CdSe2O5 (C2/c): calculated and measured properties

Volume: experiment: 14.89 Å³/atom (298 K, diffraction) | calculated: HSE06 15.73 Å³/atom; PET-MAD-S 1.6 (machine-learned potential) 15.21 Å³/atom; r²SCAN+rVV10 14.65 Å³/atom; PBE 16.48 Å³/atom; r²SCAN+D4 14.8 Å³/atom; r2SCAN 15.19 Å³/atom; CHGNet 0.3.0+D3(BJ) (machine-learned potential) 14.58 Å³/atom; PBEsol 14.99 Å³/atom; SevenNet-l3i5 (machine-learned potential) 16.61 Å³/atom